We ran GGA-PBEsol on tetragonal EuAg2Zn2 in I4/mmm and found that its formation energy per atom is -0.2 eV per atom.
When Pt2Zn2Ge in P-3m1 is calculated with r²SCAN, the volume is 16 Å3/atom.
We ran LDA on trigonal Rb2AlF6 in P-3m1 (constrained to the K2AlF6 lattice) and found that its computed band gap is 0.0 eV.
When tetragonal BaZnGa2Al in I-4m2 (uniaxial [001] strain of +2%, laterally clamped) is calculated with HSE (remark: without LO-TO splitting), the ω_max(Γ) is 242 cm-1.
When Mn3Al in Fm-3m is calculated with HSE (remark: not the ground state; doubtful), the volume is 16 Å3/atom.
We ran LDA on GeSb2S4 in R-3m (-3% biaxial strain in the (0001) plane) and found that its E(ε) − E(0) is 15.70 meV atom⁻¹ and its mean in-plane stress (negative in compression) is -4.000 GPa.
We ran GGA-PBEsol on LiMgLaPd2 in I-4m2 (+1.6% uniaxial strain along [100]) (remark: without LO-TO splitting) and found that its ω_max(Γ) is 385 cm-1.
We ran rVV10 on triclinic InS3 in P1 and found that its formation energy per atom is -0.4 eV per atom.
We ran HSE on tetragonal Zn2GaPN4 in I-4 and found that its lowest q = 0 optical phonon frequency ν_opt (minus sign if imaginary) is 178.2 cm-1.
We ran rev-vdW-DF2 on GaPSiSe in P3m1 and found that its B0 is 35 GPa.
When tetragonal Ca2LaNbO6 in I4/m is calculated with r2SCAN+D3(BJ)-ATM, the formation energy per atom is -3.2 eV per atom.
When rhombohedral ScY2P in R-3m is calculated with r²SCAN, the formation energy per atom is -0.7 eV per atom.
When PdAuAgIn in I-4m2 (-3.6% biaxial strain in the (100) plane, other dimensions held) is calculated with HSE, the lowest q = 0 optical phonon frequency ν_opt (minus sign if imaginary) is 109.7 cm-1.
When trigonal Hf2TiO6 in P-3m1 is calculated with r2SCAN+D3(BJ) (remark: without LO-TO splitting), the ω_max(Γ) is 589 cm-1.
We ran HSE on RbZnSbCl6 in P312 (remark: without LO-TO splitting) and found that its ω_max(Γ) is 259 cm-1.
When SrBaAl2 in Amm2 is calculated with mBEEF, the electronic density of states near the Fermi level (within about 0.2 eV) is 0.960 states/eV per atom and the average Fermi velocity is 2.561 10⁵ m/s.
When tetragonal WTa2Pt in P4/mmm is calculated with GGA-PBEsol, the elastic constant C13 is 238.2 GPa, the elastic constant C33 is 335.5 GPa, the elastic constant C44 is 112.4 GPa, the Hill-averaged Poisson ratio is 0.353, the isotropic aggregate VP is 4.509 km/s and the shear sound speed (polycrystalline) is 2.147 km/s.
When Li3Tl (Fm-3m) at ambient pressure is measured, the volume is 18.55 Å³/atom (diffraction). We ran HSE on cubic Li3Tl in Fm-3m (under 4.5 GPa pressure) and found that its volume is 16 Å3/atom.
When trigonal Ti3VC2Sb2 in P3m1 is calculated with HSE12, the computed band gap is 0.0 eV.
We ran HSE12 on trigonal GaSi5 in P-3m1 and found that its electronic density of states near the Fermi level (within about 0.2 eV) is 0.366 states/eV per atom.
When rhombohedral NaGdSe2 in R-3m is calculated with r²SCAN, the volume is 26 Å3/atom.
We ran optB88-vdW on tetragonal Ir5Pt3 in P4/mmm and found that its electronic density of states near the Fermi level (within about 0.2 eV) is 1.369 states/eV per atom.
When Fr2RbBiH5F in I4mm is calculated with PET-MAD-S 1.6 (machine-learned potential) (remark: doubtful: the cell and its end members may not have kept one structure), the mixing energy relative to Fr2RbBiF6 and Fr2RbBiH6 in the Fm-3m structure is -17.09 meV atom⁻¹.
We ran r²SCAN on tetragonal SrIr2As2 in I4/mmm and found that its ρ is 10.24 g cm⁻³, its mean nearest-neighbour distance is 2.632 Å, its unit-cell edge length a is 4.052 Å, its lattice parameter c is 12.28 Å and its average Ir-site bond length (4 nearest neighbors) is 2.460 Å.